DFT results

monoclinic Cu2MnGeS2Te2 (space group C2, No. 5) by SevenNet-l3i5 (machine-learned potential) -> volume 23.4 Å³/atom
hexagonal manganese diboride (space group P6/mmm, No. 191), ε_[0001] = +1.2%, uniaxial by MACE-MPA-0 (machine-learned potential) -> volume 7.2 Å³/atom [measured: unstrained MnB2 (P6/mmm): volume 7.93 Å³/atom (diffraction)]
Ba2Ga3Al4Ge (space group P-4m2), +3% biaxial strain in the (001) plane by PET-MAD-S 1.6 (machine-learned potential) -> volume 23.6 Å³/atom
triclinic Ag2Zn2AlGaSe6 (space group P1, No. 1), ε_[010] = -3%, uniaxial by r2SCAN -> volume 23.9 Å³/atom
monoclinic V10Os (space group C2/m, No. 12) by TM (remark: doubtful: the cell isn't fully relaxed) -> volume 13.3 Å³/atom
tetragonal MgMnSn (space group P4/nmm, No. 129), antiferromagnetic order between adjacent (001) planes by PBEsol -> volume 18.6 Å³/atom
tetragonal ordered Mg0.5Cd0.5S (space group P4/mmm, No. 123), under 6 GPa pressure by HSE06 -> volume 17.9 Å³/atom
stannite Cu2HgGeS4 (space group I-42m, No. 121), ε_[100] = -2%, uniaxial by PBEsol+SOC -> volume 19.3 Å³/atom [measured: unstrained Cu2HgGeS4 (I-42m): volume 19.84 Å³/atom (diffraction)]